Crystal, Space group, Method, V/N [Å3/atom], expt.
Sr2Rh4NiP3, P-4m2, MACE-MPA-0 (machine-learned potential), 17.1, -
FeSi2 (iron disilicide), Cmce, DFT (PBEsol), 12.2, volume 12.54 Å³/atom (diffraction)